{"formula": "Fe2CoO4", "sg": "Imma, orthorhombic", "xc": "DFT-PBE", "ΔE_f [eV atom⁻¹]": -1.16, "measured": "Fe2CoO4 (Fd-3m): formation enthalpy -1087.8 kJ/mol"}
{"formula": "Au2Zr", "sg": "I4/mmm, tetragonal", "xc": "RPBE", "ΔE_f [eV atom⁻¹]": -0.58}
{"formula": "C14 Laves phase Fe2Ta", "xc": "AM05", "ΔE_f [eV atom⁻¹]": -0.26, "measured": "formation enthalpy -13.8 kcal/mol (298 K)"}
{"formula": "Hf2Au", "sg": "I4/mmm", "xc": "DFT-HSE06", "ΔE_f [eV atom⁻¹]": -0.45}
{"formula": "PbTlI3", "sg": "Cmcm, orthorhombic", "xc": "vdW-DF2", "ΔE_f [eV atom⁻¹]": -0.75}
{"formula": "NaLuS2", "sg": "R-3m", "xc": "DFT-PBEsol", "ΔE_f [eV atom⁻¹]": -1.84}
{"formula": "α-Cd3As2", "sg": "I41/acd, tetragonal", "xc": "DFT-r2SCAN", "ΔE_f [eV atom⁻¹]": -0.19, "measured": "formation enthalpy -56.01 kJ/mol, or -0.1161 eV/atom (emf of a molten-salt cell)"}
{"formula": "antifluorite Na2S", "sg": "Fm-3m, cubic", "xc": "r2SCAN+D4", "ΔE_f [eV atom⁻¹]": -1.27, "measured": "formation enthalpy -374.47 kJ/mol, or -1.2937 eV/atom (298 K)"}
{"formula": "C15 Ru2La", "xc": "vdW-DF-cx", "ΔE_f [eV atom⁻¹]": -0.09}
{"formula": "orthorhombic Ag2SO4", "sg": "Fddd, orthorhombic", "xc": "DFT-HSE06", "ΔE_f [eV atom⁻¹]": -0.95, "measured": "formation enthalpy -717.1 kJ/mol (orthorhombic, 298 K)"}
{"formula": "marcasite-type FeSe2", "xc": "HSE06+D3", "ΔE_f [eV atom⁻¹]": -0.38, "measured": "formation enthalpy -108.7 kJ/mol, or -0.37553 eV/atom (298 K)"}
{"formula": "orthorhombic BaI2", "xc": "DFT-PBEsol", "ΔE_f [eV atom⁻¹]": -1.82, "measured": "formation enthalpy -605 kJ/mol (PbCl2 type)"}
{"formula": "Sn2LiAs2", "sg": "R-3m, rhombohedral", "xc": "revPBE", "ΔE_f [eV atom⁻¹]": -0.22}
{"formula": "monazite-type CrSrO4", "xc": "DFT-PBE", "ΔE_f [eV atom⁻¹]": -2.42, "measured": "formation enthalpy -1435 kJ/mol (monoclinic)"}
{"formula": "cubic Laves phase LuAl2", "sg": "Fd-3m", "xc": "HSE06+D3", "ΔE_f [eV atom⁻¹]": -0.56}
{"formula": "δ-TaN", "case": "structure from r2SCAN relaxation", "xc": "RPA", "ΔE_f [eV atom⁻¹]": -0.94, "measured": "TaN (hexagonal): formation enthalpy -251 kJ/mol (298 K)"}
{"formula": "ZrI3", "sg": "Pmmn, orthorhombic", "xc": "DFT-r2SCAN", "ΔE_f [eV atom⁻¹]": -1.14, "measured": "ZrI3 (phase not stated): formation enthalpy -397.48 kJ/mol (298 K)"}
{"formula": "SnNb2C MAX phase", "xc": "LAK", "ΔE_f [eV atom⁻¹]": -0.39}
{"formula": "chalcopyrite InCuTe2", "xc": "r2SCAN+D3", "ΔE_f [eV atom⁻¹]": -0.33, "measured": "formation enthalpy -107.1 kJ/mol"}
{"formula": "strontianite (SrCO3)", "sg": "Pnma, orthorhombic", "xc": "rVV10", "ΔE_f [eV atom⁻¹]": -2.42, "measured": "formation enthalpy -1218 kJ/mol (strontianite, 298 K)"}
{"formula": "Hf3Si2", "sg": "P4/mbm, tetragonal", "xc": "vdW-DF2", "ΔE_f [eV atom⁻¹]": -0.53}
{"formula": "inverse Heusler CoFe2Si", "xc": "RPBE", "ΔE_f [eV atom⁻¹]": -0.34}
{"formula": "rock-salt AgCl", "sg": "Fm-3m", "xc": "DFT-HSE06", "ΔE_f [eV atom⁻¹]": -0.59, "measured": "formation enthalpy -127.07 kJ/mol (298.15 K)"}
{"formula": "bytízite (Cu3SbSe3)", "xc": "rev-vdW-DF2", "ΔE_f [eV atom⁻¹]": -0.12, "measured": "formation enthalpy -164 kJ/mol, or -0.2428 eV/atom (298 K, EMF)"}
{"formula": "δ-MoN", "sg": "P63mc, hexagonal", "xc": "DFT-r2SCAN", "ΔE_f [eV atom⁻¹]": -0.51, "measured": "MoN (phase not stated): formation enthalpy -70 kJ/mol"}
{"formula": "ThOS", "sg": "P4/nmm, tetragonal", "xc": "r2SCAN0", "ΔE_f [eV atom⁻¹]": -3.49}
{"formula": "AgIO3", "sg": "Pca21, orthorhombic", "xc": "vdW-DF3-opt2", "ΔE_f [eV atom⁻¹]": -0.39, "measured": "formation enthalpy -171.1 kJ/mol (298 K)"}
{"formula": "TaYSr2O6", "sg": "P21/c, monoclinic", "xc": "r2SCAN+D3", "ΔE_f [eV atom⁻¹]": -3.52}
{"formula": "sulvanite NbCu3S4", "xc": "revTPSS", "ΔE_f [eV atom⁻¹]": -0.51}
{"formula": "CuBaSeF", "sg": "P4/nmm, tetragonal", "xc": "MS2", "ΔE_f [eV atom⁻¹]": -2.05}
{"formula": "Mn2O3", "sg": "Pbca", "xc": "r2SCAN+U", "ΔE_f [eV atom⁻¹]": -2.02, "measured": "formation enthalpy -958 kJ/mol (orthorhombic)"}
{"formula": "AlB2-type UB2", "xc": "SCAN", "ΔE_f [eV atom⁻¹]": -0.51, "measured": "formation enthalpy -164.5 kJ/mol (298 K)"}